Calculated properties

Crystal, Symmetry, Case, Method, Remark, Result, observed
Sr3Mg2Ag2P4, "P-3m1, trigonal", -, PET-MAD-S 1.6 (machine-learned potential), -, heat of formation -1.01 eV per atom, -
BaMgAsF, "P4/nmm, tetragonal", -, MS0, -, heat of formation -2.18 eV per atom, -
MgScIr4, "F-43m, cubic", -0.5% strain applied along the [111] axis, r²SCAN, -, V/N 16.4 Å^3/atom, -
NaAc2FeO6, Fm-3m, -, optB88-vdW, not the ground state, computed energy gap 0.60 eV, -
HfZr3Pb2As2, P-6m2, -, PET-OMat-S (machine-learned potential), -, heat of formation -0.63 eV per atom, -
Fe3Pb, "P4mm, tetragonal", -, GGA-PBEsol, not the ground state; doubtful: it relaxed to a cell whose proportions differ from the given one's by over 8%, heat of formation 0.46 eV per atom, -
Ca2In, "Pnma, orthorhombic", (001)-plane biaxial strain: +1%, PET-MAD-S 1.6 (machine-learned potential), -, V/N 32.5 Å^3/atom, unstrained Ca2In (Pnma): volume 32.53 Å³/atom (diffraction)
bcc Cu, -, -, HSE, -, elastic tensor component C11 121.4 GPa; elastic tensor component C12 127.3 GPa; elastic tensor component C44 93.59 GPa, -